Relaxed structures from a DFT study of Ge on Ta's site in Ta3N5 (Cmcm)

They can include metastable forms and reference structures, such as a clean host or a free molecule. Learned potentials proposed many of the starting structures, and made any amorphous part.

A periodic cell (GeN50Ta29, charge +1), relaxed in r2SCAN with forces of up to 0.20 eV/Å left:
80
Lattice="0 -10.2616 0 0 0 10.2984 -9.6807 -5.1308 0" pbc="T T T"
Ta -7.72 -11.631 0.612
Ta -3.857 -11.621 0.634
Ta -9.674 -6.543 0.627
Ta -5.815 -6.496 0.63
Ta -1.948 -6.502 0.615
N -9.679 -12.368 0.69
N -5.806 -12.217 0.762
N -7.738 -7.112 0.785
N -3.871 -7.088 0.763
N -1.943 -1.988 0.779
N -7.768 -9.79 1.219
N -3.863 -9.765 1.236
N -1.908 -4.659 1.218
N -5.822 -4.635 1.232
N -0.01 -10.009 1.761
N -7.757 -12.602 2.586
Ta -7.758 -8.278 2.584
Ta -3.875 -8.226 2.583
Ta -0.007 -8.163 2.592
N -5.789 -7.577 2.583
N -1.923 -7.466 2.585
Ta -5.821 -3.097 2.584
Ta -1.933 -3.145 2.579
N -0.001 -2.551 2.565
N -3.894 -2.438 2.584
N -9.674 -15.174 3.221
N -7.823 -9.807 3.943
N -3.849 -9.772 3.926
N -1.851 -4.673 3.941
N -5.822 -4.64 3.927
N -5.821 -12.223 4.413
N -7.735 -7.107 4.36
N -3.859 -7.093 4.409
N -1.939 -1.978 4.365
Ta -3.854 -11.634 4.521
N -0.002 -7.361 4.541
Ta -9.675 -6.483 4.501
Ta -5.816 -6.499 4.532
Ta -7.732 -11.664 4.567
Ta -1.945 -6.528 4.564
Ta -7.745 -8.871 5.759
Ta -3.851 -8.899 5.764
Ta -5.821 -3.765 5.769
Ta -1.931 -3.739 5.756
N -5.818 -8.282 5.918
N -9.675 -8.168 5.898
N -3.853 -3.156 5.912
N -7.739 -13.439 5.98
Ge 0.001 -8.708 6.005
N -1.936 -8.308 5.985
N -9.678 -5.452 6.2
N -7.703 -10.717 6.386
N -3.854 -10.739 6.369
N -5.821 -5.608 6.375
N -1.983 -5.587 6.384
N -9.68 -12.924 7.718
N -5.757 -12.91 7.723
Ta -7.612 -12.23 7.718
Ta -3.82 -12.245 7.719
N -7.783 -7.769 7.724
N -3.916 -7.788 7.735
Ta -5.842 -7.119 7.72
Ta -2.055 -7.101 7.722
Ta -9.671 -6.998 7.689
N -1.888 -2.63 7.721
N -7.752 -10.723 9.076
N -3.865 -10.733 9.086
N -5.8 -5.602 9.086
N -1.929 -5.591 9.077
N 0 -0.38 9.193
N -7.708 -13.415 9.513
Ta -0.002 -8.712 9.464
N -5.831 -8.284 9.537
N -1.968 -8.282 9.515
N -9.679 -8.203 9.516
N -3.85 -3.154 9.534
Ta -7.761 -8.874 9.68
Ta -3.902 -8.886 9.692
Ta -5.783 -3.757 9.693
Ta -1.929 -3.74 9.681

A periodic cell (GeN50Ta29, charge +3), relaxed in r2SCAN with forces of up to 1.22 eV/Å left:
80
Lattice="0 -10.2616 0 0 0 10.2984 -9.6807 -5.1308 0" pbc="T T T"
Ta -7.705 -11.651 0.618
Ta -3.881 -11.632 0.632
Ta -5.794 -6.505 0.636
Ta -1.966 -6.519 0.623
N -9.679 -12.247 0.731
Ta -9.677 -6.515 0.663
N -5.809 -12.251 0.774
N -7.746 -7.111 0.769
N -3.868 -7.118 0.77
N -1.937 -1.981 0.771
N -7.692 -9.812 1.243
N -3.848 -9.791 1.241
N -0.005 -9.781 1.221
N -5.833 -4.66 1.24
N -1.997 -4.677 1.243
Ta -7.658 -8.308 2.55
Ta -0.005 -8.176 2.462
Ta -2.036 -3.175 2.549
N 0 -2.536 2.514
N -7.761 -12.689 2.587
Ta -3.864 -8.268 2.587
N -5.778 -7.598 2.57
N -1.919 -7.549 2.579
Ta -5.837 -3.143 2.59
N -3.905 -2.469 2.583
N -9.665 -15.099 3.867
N -3.855 -9.787 3.942
N -5.84 -4.66 3.946
N -7.747 -9.783 3.953
N -1.909 -4.648 3.954
N -5.82 -12.238 4.401
N -0.002 -7.202 4.432
N -7.713 -7.118 4.358
N -3.86 -7.107 4.391
Ta -9.68 -6.86 4.355
N -1.964 -1.977 4.365
Ta -7.713 -11.63 4.547
Ta -3.889 -11.64 4.545
Ta -1.961 -6.496 4.543
Ta -5.787 -6.513 4.558
N -9.675 -15.181 5.135
Ta -7.706 -8.888 5.802
Ta -3.831 -8.908 5.779
Ta -5.848 -3.774 5.783
Ta -1.976 -3.756 5.802
N -5.797 -8.296 5.93
N -3.877 -3.17 5.925
N -7.745 -13.404 5.967
N -1.936 -8.275 5.969
Ge -0.002 -8.342 5.96
N -9.674 -8.15 5.958
N -3.852 -10.757 6.384
N -7.747 -10.728 6.391
N -5.822 -5.626 6.388
N -1.958 -5.596 6.388
N -5.787 -12.954 7.742
Ta -3.866 -12.272 7.735
N -0.001 -7.765 7.742
Ta -5.799 -7.145 7.739
Ta -7.647 -12.245 7.761
N -7.727 -7.856 7.773
N -3.888 -7.825 7.753
Ta -2.019 -7.113 7.764
N -1.946 -2.713 7.765
Ta -9.674 -7.306 7.949
N -9.678 -5.642 8.983
N -3.869 -10.757 9.094
N -7.673 -10.742 9.096
N -5.81 -5.628 9.093
N -1.993 -5.609 9.096
N -7.752 -13.427 9.535
N -1.924 -8.295 9.539
Ta -0.002 -8.89 9.624
N -5.782 -8.302 9.569
N -3.897 -3.173 9.56
N 0.001 -3.223 9.577
Ta -7.661 -8.906 9.707
Ta -3.86 -8.91 9.697
Ta -5.822 -3.784 9.698
Ta -2.023 -3.775 9.711

A periodic cell (GeN100Ta59, charge +1), relaxed in r2SCAN with forces of up to 0.13 eV/Å left:
160
Lattice="5.8084 -5.1308 10.2984 5.8084 -5.1308 -10.2984 13.553 5.1308 0" pbc="T T T"
Ta 15.484 -1.355 -9.676
N 13.545 -1.955 -9.534
N 5.799 -4.878 -8.564
Ta 9.673 -3.085 -7.721
Ta 13.546 -3.1 -7.723
N 11.597 -2.41 -7.718
N 15.465 -2.411 -7.728
N 5.805 -4.929 -7.112
N 9.668 -4.631 -6.383
N 13.547 -4.643 -6.381
N 15.504 0.506 -6.378
N 9.664 -1.959 -5.885
N 13.549 -1.962 -5.908
N 17.412 -1.976 -5.946
N 21.312 -1.976 -5.949
Ta 9.679 -6.489 -5.801
N 5.805 -2.257 -5.754
Ta 11.623 -1.362 -5.758
Ta 15.495 -1.358 -5.788
Ta 19.36 -1.359 -5.818
Ta 7.748 -1.411 -5.727
Ta 17.423 -3.741 -4.555
Ta 9.657 -3.759 -4.53
Ta 13.55 -3.75 -4.541
N 19.362 -3.061 -4.456
Ta 15.521 1.364 -4.519
N 15.495 -3.155 -4.4
N 11.619 -3.149 -4.389
Ge 5.81 -3.588 -4.254
N 3.869 -3.185 -4.314
N 7.749 -3.184 -4.324
N 13.558 2.007 -4.35
N 19.357 -0.334 -4.15
N 9.675 -5.613 -3.942
N 13.578 -5.608 -3.937
N 7.789 -0.482 -3.906
N 11.633 -0.471 -3.921
N 15.483 -0.482 -3.932
N 11.619 -7.823 -2.572
Ta 9.611 -7.114 -2.608
Ta 13.629 -7.123 -2.602
N 5.815 -2.683 -2.558
N 9.71 -2.68 -2.561
N 13.567 -2.708 -2.577
N 17.443 -2.652 -2.607
N 21.264 -2.629 -2.619
Ta 11.645 -2.011 -2.579
Ta 15.498 -2.005 -2.586
Ta 19.344 -1.898 -2.638
N 11.617 2.459 -2.563
Ta 13.537 3.159 -2.572
Ta 3.817 -1.996 -2.542
Ta 7.814 -2.003 -2.546
N 15.463 2.479 -2.545
N 19.361 -0.426 -1.28
N 9.677 -5.603 -1.236
N 13.573 -5.611 -1.235
N 17.44 -5.595 -1.23
N 21.27 -5.598 -1.228
N 3.894 -0.466 -1.206
N 7.768 -0.47 -1.207
N 11.638 -0.482 -1.227
N 15.479 -0.477 -1.23
Ta 11.614 -8.746 -0.834
N 9.645 -8.291 -0.801
N 13.578 -8.296 -0.786
N 11.635 -3.164 -0.763
N 15.509 -3.159 -0.772
N 3.868 -3.144 -0.75
N 19.363 -3.101 -0.838
N 9.676 1.987 -0.763
N 7.766 -3.147 -0.747
N 13.546 1.995 -0.734
Ta 9.703 -3.756 -0.61
Ta 13.568 -3.761 -0.623
Ta 5.817 -3.706 -0.639
Ta 17.446 -3.74 -0.635
Ta 21.271 -3.747 -0.634
Ta 7.748 1.382 -0.612
Ta 11.602 1.369 -0.615
Ta 15.491 1.371 -0.608
Ta 9.667 -6.508 0.598
Ta 13.565 -6.508 0.603
Ta 17.432 -6.477 0.611
Ta 3.871 -1.355 0.641
Ta 7.766 -1.358 0.634
Ta 11.63 -1.374 0.613
Ta 15.496 -1.377 0.609
Ta 19.361 -1.342 0.581
Ta 13.547 3.695 0.63
N 11.613 -7.24 0.684
N 21.296 -1.95 0.745
N 15.486 -7.08 0.758
N 5.822 -1.959 0.758
N 9.698 -1.979 0.771
N 13.566 -1.984 0.766
N 17.444 -1.959 0.755
N 11.592 3.147 0.766
N 15.504 3.151 0.77
N 9.718 -4.667 1.223
N 13.534 -4.666 1.22
N 5.813 -4.641 1.212
N 17.458 -4.625 1.213
N 21.29 -4.616 1.213
N 3.861 0.507 1.235
N 7.747 0.495 1.233
N 11.586 0.47 1.216
N 15.518 0.468 1.217
N 13.55 2.555 2.546
Ta 11.612 -8.172 2.586
N 9.688 -7.473 2.579
N 13.537 -7.478 2.581
Ta 5.82 -3.115 2.553
Ta 9.705 -3.133 2.579
Ta 13.554 -3.137 2.579
Ta 17.436 -3.106 2.573
Ta 21.297 -3.088 2.572
N 15.502 -2.453 2.574
N 3.899 -2.419 2.568
N 7.762 -2.444 2.574
N 11.631 -2.446 2.576
N 19.383 -2.397 2.578
Ta 11.601 2 2.566
Ta 15.494 2.001 2.564
N 5.821 -4.656 3.924
N 9.769 -4.683 3.93
N 13.478 -4.683 3.932
N 17.439 -4.637 3.927
N 11.595 0.474 3.919
N 15.512 0.474 3.918
N 5.817 -1.967 4.385
N 9.691 -1.981 4.383
N 13.562 -1.982 4.382
N 17.436 -1.962 4.393
N 21.314 -1.963 4.419
Ta 7.753 -1.365 4.515
Ta 11.626 -1.371 4.531
Ta 15.49 -1.373 4.533
Ta 9.676 -6.542 4.572
Ta 19.363 -1.38 4.553
Ta 5.816 -3.746 5.714
Ta 15.489 1.387 5.735
Ta 9.699 -3.773 5.75
Ta 13.558 -3.774 5.761
Ta 17.434 -3.751 5.771
N 3.874 -3.16 5.908
N 7.753 -3.162 5.909
N 11.626 -3.164 5.915
N 15.496 -3.157 5.909
N 9.644 -5.609 6.391
N 11.658 -0.466 6.367
N 15.464 -0.464 6.369
N 19.356 -0.452 6.405
N 9.705 -2.671 7.713
N 13.56 -2.695 7.72
Ta 11.648 -1.995 7.715
Ta 15.485 -1.998 7.72
N 19.349 -0.42 9.22
N 11.624 -3.141 9.536
Ta 9.701 -3.749 9.686

A periodic cell (GeN50Ta29, charge +1), relaxed in HSE06 with forces of up to 0.41 eV/Å left:
80
Lattice="0 -10.2616 0 0 0 10.2984 -9.6807 -5.1308 0" pbc="T T T"
Ta -7.722 -11.636 0.609
Ta -3.859 -11.623 0.632
Ta -9.676 -6.558 0.632
Ta -5.815 -6.496 0.627
Ta -1.949 -6.507 0.613
N 0 -7.249 0.691
N -5.809 -12.225 0.766
N -7.737 -7.123 0.786
N -3.872 -7.096 0.767
N -1.946 -1.997 0.783
N -7.762 -9.793 1.211
N -3.864 -9.766 1.229
N -1.919 -4.661 1.212
N -5.821 -4.635 1.226
N -0.01 -10.012 1.748
N -7.762 -12.607 2.587
Ta -7.759 -8.286 2.582
Ta -3.879 -8.23 2.584
Ta -0.009 -8.182 2.59
N -5.787 -7.577 2.585
N -1.921 -7.47 2.586
Ta -1.939 -3.152 2.579
Ta -5.822 -3.1 2.585
N -0.004 -2.565 2.557
N -3.9 -2.438 2.587
N -9.679 -15.188 3.206
N -3.85 -9.771 3.935
N -1.863 -4.673 3.949
N -5.824 -4.639 3.936
N -7.813 -9.807 3.95
N -5.823 -12.229 4.412
N -7.736 -7.117 4.356
N -3.86 -7.099 4.407
N -1.942 -1.987 4.361
Ta -3.855 -11.634 4.526
N -0.004 -7.386 4.547
Ta -9.677 -6.49 4.497
Ta -5.819 -6.499 4.536
Ta -7.731 -11.667 4.571
Ta -1.95 -6.532 4.567
Ta -7.742 -8.866 5.753
Ta -3.849 -8.892 5.763
Ta -5.822 -3.758 5.766
Ta -1.931 -3.734 5.75
N -5.819 -8.271 5.922
N -9.674 -8.158 5.903
N -3.849 -3.146 5.917
Ge -9.679 -13.836 6.012
N -7.733 -13.424 5.986
N -1.941 -8.292 5.99
N -9.678 -5.445 6.176
N -7.706 -10.715 6.378
N -3.854 -10.734 6.364
N -5.82 -5.602 6.368
N -1.976 -5.585 6.377
N -9.678 -12.935 7.715
N -5.753 -12.9 7.724
Ta -7.605 -12.225 7.718
Ta -3.814 -12.237 7.719
N -7.781 -7.761 7.725
N -3.915 -7.778 7.735
Ta -5.841 -7.11 7.719
Ta -2.057 -7.094 7.722
Ta -9.668 -6.999 7.692
N -1.885 -2.623 7.722
N -7.747 -10.72 9.084
N -3.863 -10.729 9.095
N -5.801 -5.598 9.095
N -1.928 -5.589 9.086
N -9.679 -5.51 9.203
N -7.705 -13.403 9.508
Ta 0 -8.713 9.459
N -5.826 -8.274 9.533
N -1.966 -8.269 9.51
N -9.677 -8.201 9.513
N -3.849 -3.144 9.531
Ta -7.755 -8.872 9.684
Ta -3.897 -8.882 9.697
Ta -5.783 -3.752 9.697
Ta -1.93 -3.74 9.686

A periodic cell (GeN50Ta29, charge +1), relaxed in DD-RSH-CAM with forces of up to 0.23 eV/Å left:
80
Lattice="0 -10.2616 0 0 0 10.2984 -9.6807 -5.1308 0" pbc="T T T"
Ta -7.722 -11.642 0.61
Ta -3.857 -11.624 0.634
Ta -9.673 -6.559 0.633
Ta -5.812 -6.495 0.627
Ta -1.946 -6.512 0.612
N -9.679 -12.388 0.686
N -5.807 -12.229 0.768
N -7.734 -7.124 0.79
N -3.87 -7.098 0.768
N -1.944 -1.998 0.786
N -7.762 -9.797 1.21
N -3.865 -9.767 1.228
N -1.918 -4.664 1.21
N -5.818 -4.636 1.229
N -0.005 -10.015 1.758
N -7.76 -12.605 2.589
Ta -7.758 -8.291 2.581
Ta -3.877 -8.232 2.583
Ta -0.005 -8.184 2.59
N -5.784 -7.582 2.584
N -1.917 -7.468 2.587
Ta -1.934 -3.158 2.579
Ta -5.818 -3.103 2.588
N 0 -2.567 2.552
N -3.897 -2.442 2.588
N -9.679 -15.196 3.194
N -7.81 -9.809 3.949
N -3.848 -9.771 3.935
N -1.863 -4.675 3.949
N -5.822 -4.642 3.939
N -5.82 -12.23 4.412
N -7.736 -7.119 4.353
N -3.859 -7.101 4.406
N -1.939 -1.989 4.358
Ta -3.851 -11.632 4.526
Ta -9.675 -6.477 4.505
Ta -5.82 -6.502 4.534
Ta -7.727 -11.671 4.572
N -0.002 -7.397 4.553
Ta -1.948 -6.537 4.568
Ta -1.93 -3.735 5.748
Ta -7.747 -8.868 5.75
Ta -3.855 -8.892 5.763
Ta -5.819 -3.754 5.768
N -5.826 -8.269 5.925
N -9.675 -8.148 5.904
N -3.845 -3.142 5.921
N -7.725 -13.421 5.991
Ge -0.001 -8.697 6.01
N -1.953 -8.289 5.993
N -9.679 -5.433 6.17
N -7.713 -10.714 6.379
N -3.854 -10.733 6.363
N -5.822 -5.6 6.365
N -1.973 -5.583 6.376
N -5.751 -12.893 7.726
Ta -7.598 -12.223 7.718
Ta -3.813 -12.232 7.721
N -7.788 -7.758 7.726
N -3.925 -7.77 7.734
N -0.001 -7.812 7.704
Ta -5.85 -7.106 7.718
Ta -2.07 -7.092 7.719
Ta -9.672 -6.999 7.698
N -1.886 -2.618 7.724
N -7.747 -10.718 9.086
N -3.863 -10.726 9.099
N -5.804 -5.599 9.095
N -1.931 -5.587 9.086
N 0 -0.378 9.204
Ta -0.002 -8.712 9.449
N -7.703 -13.402 9.502
N -5.83 -8.271 9.531
N -1.971 -8.267 9.504
N -9.679 -8.196 9.513
N -3.851 -3.143 9.529
Ta -7.757 -8.873 9.686
Ta -3.9 -8.88 9.697
Ta -5.785 -3.755 9.7
Ta -1.933 -3.741 9.688
